Simulation summary

When Fe2VAl (space group P4/mmm) is calculated with r²SCAN, the atomic volume is 11.4 Å³/atom.
We ran r²SCAN on Ni5GaB2 (space group Immm) and found that its Ni 3d orbital occupancy per atom is 8.8, its EF-referenced center of mass of the occupied Ni 3d partial DOS is -2.48 eV, its Ga 4s orbital occupancy per atom is 1.3, its EF-referenced center of mass of the occupied Ga 4s partial DOS is -7.31 eV, its Ga 4p orbital occupancy per atom is 2.4 and its EF-referenced center of mass of the occupied Ga 4p partial DOS is -4.19 eV.
When BiMg2O2(PO4) (space group Pnma) is calculated with r²SCAN, the O 2p orbital occupancy per atom is 5.2 and the centroid of the occupied O 2p PDOS (E_VBM = 0) is -2.52 eV.
We ran r2SCAN+rVV10 on SbF4 (space group P21/c) and found that its mean Sb Bader volume is 12.3 Å3 and its mean F Bader volume is 15.0 Å3.
We ran r²SCAN on Y8PdCu2 (space group C2/m) and found that its atomic volume is 26.3 Å³/atom.
We ran r2SCAN+rVV10 on Sr2GaSbSe5 (space group Cmc21) and found that its DOS effective mass md* of the conduction band is 0.28 m₀, its NC (300 K) is 3.7e+18 per cm³, its energy separation to the next conduction band is 0.50 eV, its valence-band hole effective mass is 0.56 m₀, its density of states effective mass of holes is 0.88 m₀ and its effective valence band density of states (300 K) is 2.1e+19 per cm³.
When ZnCoGeO4 (space group P4122) is calculated with HSE06, the largest magnitude of the magnetisation integrated over one Co-centred atomic sphere is 2.53 Bohr magnetons.
When La2Zr2O7 (space group C2/m) is calculated with r²SCAN, the B/G is 4.42, the longitudinal sound velocity vL is 5.20 km s⁻¹, the shear-wave speed cs is 2.17 km s⁻¹, the mean sound velocity vm is 2.45 km s⁻¹, the Debye temperature θD is 277 K and the minimal lattice thermal conductivity (k_min) is 0.77 W/(m·K). In experiments on La2Zr2O7 (Fd-3m), the longitudinal speed of sound is 6.371 km/s (polycrystal, 98.75% dense, ultrasonic reflection), the transverse speed of sound is 3.72 km/s (polycrystal, 98.75% dense, ultrasonic reflection) and the mean speed of sound is 4.126 km/s (polycrystal, 98.75% dense, ultrasonic reflection).
We ran r²SCAN on CsOsNbO6 (space group Imma) and found that its atomic volume is 15.4 Å³/atom.
When HfZrZn2Al (space group Amm2) is calculated with r²SCAN, the width of the hyperbolic frequency range is 0.00 eV and the ⟨ε2^inter⟩ (800–2500 nm) is 38.
When Mg2Ag3Au2 (space group C2/m) is calculated with r²SCAN, the elastic shear modulus is 31.2 GPa, the modulus of elasticity in tension is 84.5 GPa, the Poisson's ratio is 0.35, the calculated density is 10.4 g/cm3, the bulk modulus of elasticity is 96.9 GPa and the universal anisotropy index A^U is 2.2.
We ran r2SCAN+rVV10 shifted to the HSE06 gap on FrAlTe2 (space group C2/c) and found that its refractive index along a* (λ = 589 nm) is 2.31, its refractive index nb at 589 nm is 2.36 and its refractive index along the c axis at 589 nm is 2.46.
When Sr3NiGe2O8 (space group P-3m1) is calculated with r2SCAN+U, the Ge quadrupolar coupling magnitude is 37.5 MHz and the highest zero-field quadrupole resonance frequency of the Ge nuclei is 6.25 MHz.
When Y3Cu8Al3 (space group Immm) is calculated with r²SCAN, the electronic DOS at the Fermi energy is 0.49 per eV per atom.
We ran r²SCAN on MnRhCu14 (space group Amm2) and found that its mean Mn Bader volume is 10.6 Å3, its mean Rh Bader volume is 15.9 Å3 and its mean Cu Bader volume is 11.6 Å3.
When La6Zn2In (space group Immm) is calculated with r²SCAN, the atomic volume is 31.7 Å³/atom.